Within DFT-r2SCAN, Hf9Re4B [#194] is found to have a cell volume per atom of 18.7 Å^3/atom.

Within DFT-r2SCAN, YAgIn [#62] is found to have a cell volume per atom of 23.6 Å^3/atom.

Within DFT-r2SCAN, Ca2Ag4Ga3Al [#115] is found to have a cell volume per atom of 20.4 Å^3/atom.

Sc6Si2Bi [#71] was studied in DFT-r2SCAN, where its cell volume per atom equals 21.6 Å^3/atom.

CrZn8 [#139] was studied in DFT-r2SCAN, where its cell volume per atom equals 14.2 Å^3/atom.

Within DFT-r2SCAN, BaMg2Ag [#160] is found to have a cell volume per atom of 31.6 Å^3/atom.

Within r2SCAN+U+rVV10, Tl6Mn3Br14 [#1] is found to have a cell volume per atom of 31.8 Å^3/atom.

Within DFT-r2SCAN, CsMnTc2O8 [#12] is found to have a cell volume per atom of 18.8 Å^3/atom.

Pt5Zn2Ge [#55] was studied in DFT-r2SCAN, where its cell volume per atom equals 14.7 Å^3/atom.

Within DFT-r2SCAN, Ta2BP [#194] is found to have a cell volume per atom of 14.0 Å^3/atom.

Within r2SCAN+rVV10, Tl5AgBr2Cl4 [#38] is found to have a cell volume per atom of 32.8 Å^3/atom.

Within r2SCAN+rVV10, Rb5ICl4 [#12] is found to have a cell volume per atom of 37.5 Å^3/atom.

YPt4In [F-43m] was studied in DFT-r2SCAN, where its cell volume per atom equals 18.2 Å^3/atom.

Within r2SCAN+U, KCo(HCO2)3 [#182] is found to have a cell volume per atom of 13.0 Å^3/atom. In experiments on it, the volume is 12.82 Å³/atom (293 K, diffraction).

Ca3Pd4Si4 [#71] was studied in DFT-r2SCAN, where its cell volume per atom equals 19.3 Å^3/atom.

Within DFT-r2SCAN, Sc4Hf2C3S3 [#15] is found to have a cell volume per atom of 15.1 Å^3/atom.

CaMnCoAs2 [Cm] was studied in DFT-r2SCAN, where its cell volume per atom equals 20.1 Å^3/atom.

Within r2SCAN+rVV10, NdSmBr5 [#11] is found to have a cell volume per atom of 30.1 Å^3/atom.

HfCo2Ni [P4/mmm] was studied in DFT-r2SCAN, where its cell volume per atom equals 12.8 Å^3/atom.

Within DFT-r2SCAN, GdNiGeSi [#63] is found to have a cell volume per atom of 17.0 Å^3/atom.

Within DFT-r2SCAN, Ac2ScInO6 [#14] is found to have a cell volume per atom of 14.3 Å^3/atom.

KNaMnBr4 [#11] was studied in r2SCAN+U+rVV10, where its cell volume per atom equals 30.9 Å^3/atom.

C15H18N2O3 [#2] was studied in r2SCAN+rVV10, where its cell volume per atom equals 8.3 Å^3/atom.

ScHfSnC [P-6m2] was studied in DFT-r2SCAN, where its cell volume per atom equals 17.7 Å^3/atom.